Computed values

Task: estimate the HSE result for In2AlAs2Bi (space group Imm2).
Answer: theoretical energy band gap 0.00 eV

Q: What does HSE give for TaLaN₂O (space group Fmm2)?
A: The theoretical energy band gap is 1.88 eV.
Experiment gives TaLaN2O (C2/m) a band gap of 1.99 eV (powder, diffuse reflectance).

Q: What does GGA-PBEsol give for SrAl2Po4 (space group I422)?
A: The theoretical energy band gap is 0.65 eV.

Task: estimate the HSE result for ZrSrSi₂O₇ (space group C2).
Answer: theoretical energy band gap 6.50 eV

Q: What does GGA-PBEsol give for Mo₄WNb₃ (space group P4/mmm)?
A: The theoretical energy band gap is 0.00 eV.

Q: What does HSE give for FeCr₃Mo₂ (space group R3̄m) (uniaxially strained by -1.5% along [112̄0])?
A: The theoretical energy band gap is 0.00 eV.

Q: What does B3LYP give for Li2PtO3 (space group C2/m) (+2.25% uniaxial strain along [100], other dimensions held)?
A: The theoretical energy band gap is 3.97 eV.
Measurements on unstrained Li2PtO3 (C2/m) find a band gap of 2.3 eV (UV-visible reflectance).

Q: What does DFT-LDA give for ScC₂ (space group P6/mmm) (at the lattice parameters of ScB₂)?
A: The theoretical energy band gap is 0.00 eV.